Calculations on Y-cesium tin iodide with r2SCAN+rVV10 yield an atomic volume of 43.4 Å³/atom. When it is measured, the volume is 43.59 Å³/atom (300 K, diffraction).
With rev-vdW-DF2, we obtain for cubic Laves phase GdRh2 a spin moment per Gd atom of 6.97 μB.
With HSEsol, we obtain for In4Se3 (space group Pnnm) an atomic volume of 27.2 Å³/atom.
With PET-OMat (a learned potential that was trained on PBE), at its own relaxed structure and not DFT's, we obtain for intermetallic Sc2Al (space group No. 194) an atomic volume of 21.3 Å³/atom.
Calculations on CaSnO3 (space group Pnma) with HSE06+D3 yield an a-axis length of 5.635 angstrom, a unit-cell edge length b of 7.819 angstrom and a lattice constant c of 5.462 angstrom. Measurements on CaSnO3 (Pnma) find a = 3.93 Å (perovskite, cubic perovskite cell, on the paper's own axes).
With r2SCAN meta-GGA, we obtain for BaHgS2 (space group Pmc21) a binding energy per atom relative to free atoms of 3.48 eV/atom.
With r2SCAN+D4, we obtain for iron oxychloride (space group No. 59) a B_0 of 41 GPa. In experiments on it, the bulk modulus is 45 GPa (FeOCl type, 6 K, XRD equation of state).
Calculations on magnesium oxide with r2SCAN meta-GGA yield an E_form of -3.00 eV/atom. Experimentally, MgO (Fm-3m) has a formation enthalpy of -601 kJ/mol, or -3.11 eV/atom (298 K).
Calculations on NaCaB5O6(OH)6·5H2O (space group P-1) with AM05 yield a B_0 of 36 GPa.
Calculations on scheelite-type strontium molybdate (space group No. 88) with HSE06+D3 yield a theoretical bandgap energy of 5.40 eV.
Calculations on B2 cesium chloride with r2SCAN+rVV10 yield a maximum Gamma-point phonon wavenumber with the LO-TO correction of 166 1/cm and a zone-center LO phonon frequency of 166 1/cm. As measured, CsCl (Pm-3m) has a zone-centre LO phonon of 160 cm⁻¹ (CsCl type).
Calculations on triclinic CuWO4 (space group P-1) with HSE06, corrected for spin-orbit coupling yield a theoretical bandgap energy of 3.56 eV. Measurements on CuWO4 (P-1) find a band gap of 2.3 eV (triclinic, wolframite-related, 300 K, optical absorption).
With PBE0, we obtain for inverse spinel magnesium ferrite (space group No. 74) (remark: without LO-TO splitting) a highest-frequency Γ mode without LO–TO splitting of 719 1/cm.
With PBEsol, harmonic, on the crystal relaxed again in that, we obtain for mercurous chloride (space group No. 139) a maximum Gamma-point phonon wavenumber with the LO-TO correction of 280 1/cm.
With r2SCAN+D4, we obtain for CuAl2-type iron digermanide (remark: in its own antiferromagnetic order) a net spin moment of 0.00 μ_B/atom.
Calculations on cotunnite-type strontium hydride (space group No. 62) with r2SCAN0 yield a theoretical bandgap energy of 5.20 eV.
With rev-vdW-DF2, we obtain for inverse spinel cobalt gallate (space group No. 74) an atomic volume of 10.4 Å³/atom.
With r2SCANh, we obtain for rock-salt manganese(II) oxide (space group No. 225) (remark: without LO-TO splitting) a highest-frequency Γ mode without LO–TO splitting of 255 1/cm. In the lab, it shows a highest zone-centre phonon of 267.8 cm⁻¹ (rock salt, paramagnetic, single crystal, 300 K, inelastic neutron scattering).
With HSE06+D3, we obtain for ilmenite nickel titanate (remark: D3 may have made this false; in its own antiferromagnetic order) a net spin moment of 0.00 μ_B/atom. Experiment gives it a saturation moment per atom of 0.446 μB (in a saturating field, 1.5 K, pulsed-field magnetisation).
With revTPSS, we obtain for trirutile nickel tantalate an atomic volume of 11.4 Å³/atom. Experiment gives it a volume of 11.33 Å³/atom (diffraction).
With r2SCAN+rVV10, corrected for spin-orbit coupling, we obtain for intermetallic Rh2VSn (space group No. 139) an E_form of -0.50 eV/atom.
With HSE06 hybrid DFT, we obtain for magnesium silicide (space group No. 225) (single point on the r2SCAN geometry) (remark: on the structure from r²SCAN) an ε_∞ of 12.9. In experiments on Mg2Si (Fm-3m), the electronic permittivity is 13.3.
With MS2, we obtain for intermetallic LaIr3 (space group No. 166) an E_form of -0.47 eV/atom.
Calculations on orthorhombic vanadium pentoxide (space group No. 59) with HSE06 hybrid DFT yield an a-axis length of 3.547 angstrom, a unit-cell edge length b of 11.306 angstrom and a lattice constant c of 4.824 angstrom. When it is measured, a = 11.493, b = 3.562, c = 4.369 Å (powder X-ray diffraction, on the paper's own axes).
With HSEsol, we obtain for AlB2-type manganese diboride (remark: in its own antiferromagnetic order) a net spin moment of 0.00 μ_B/atom. Experimentally, it has a saturation moment per atom of 0.19 μB (per Mn atom, corrected for Mn3B4 impurity).
Calculations on wurtzite ZnO (space group P63mc) with vdW-DF3-opt2 yield a sound velocity, longitudinal of 5.85 km/s, a speed of sound (shear) of 2.69 km/s and a Debye temperature θ_D of 393 K. In the lab, ZnO (P63mc) shows a longitudinal speed of sound of 6.4 km/s (300 K), a transverse speed of sound of 2.803 km/s (zincite, polycrystal, 298 K, 99% dense, ultrasonic interferometry) and a Debye temperature of 410 K (zincite, polycrystal, 298 K, from elastic constants, 99% dense).
Calculations on Rb(H2SeO3)(HSeO3) (space group P212121) (on the r2SCAN structure) with HSE06 with spin-orbit coupling yield a theoretical direct gap E_g^dir of 5.70 eV. In experiments on it, the optical gap is 4.84 eV (single crystal, 293 K, optical absorption edge).
With rVV10, we obtain for intermetallic YNiAl (space group No. 189) an a-axis length of 6.977 angstrom and a lattice constant c of 3.936 angstrom. In the lab, YNiAl (P-62m) shows a = 7.045, c = 3.845 Å (hexagonal ZrNiAl type, 300 K, powder XRD).
Calculations on alpha-TiAu with DFT (PBE) yield a lattice constant c of 6.114 angstrom. Measurements on it find a = 3.335, c = 6.028 Å.
With MS2, we obtain for sodium ferrite (space group No. 33) a spin moment per Fe atom of 3.45 μB. When NaFeO2 (Pna21) is measured, the ordered moment is 4.2 μB (β, for Fe, 290 K).
Calculations on strontium hydroxide (space group No. 62) with vdW-DF2 yield a theoretical direct gap E_g^dir of 3.91 eV.
Calculations on Ba2GdInTe5 (space group Cmc21) with HSE06+D3 yield a theoretical direct gap E_g^dir of 1.32 eV.